Computed values

- Ta2NbN3 in P-6m2: PET-OMAD-S (machine-learned potential) lowest zone-center optical phonon frequency (negative if imaginary) 116.5 1/cm
- β-LaSc3B4O12 in R32: DFT (PBEsol) unit-cell parameter a 9.832 Å, c-axis lattice parameter 7.921 Å, mass density 3.824 g/cc, mean NN distance 1.536 Å; vs observed: LaSc3B4O12 (phase not stated): density = 3.8 g/cm³ (single crystal)
- MgZnAsI in P3m1: PBE+D3 me* 0.16 mₑ
- ordered In0.25Ga0.75N in P-43m: GFN1-xTB (tight binding) lowest zone-center optical phonon frequency (negative if imaginary) 104.1 1/cm
- thortveitite-type Lu2Si2O7, (001) biaxial strain, ε = +1%: optB88-vdW theoretical smallest direct gap 4.688 eV; vs observed: unstrained Lu2Si2O7 (C2/m): optical gap = 7.15 eV (10 K, exciton peak in synchrotron VUV luminescence excitation)
- MnAu2 in I4/mmm, (001) in-plane biaxial strain of +3%, no out-of-plane cell relaxation: DFT (PBEsol) (remark: doubtful) longest Mn–neighbour distance in the first coordination sphere 2.945 Å
- beta-quartz GeO2: DFT-LDA theoretical smallest direct gap 2.947 eV; vs observed: GeO2 (rutile, P42/mnm): band gap = 4.6 eV
- ordered NiGe0.25Si0.75 in R3: AM05 electronic density of states near the Fermi level (within about 0.2 eV) 0.366 states/eV per atom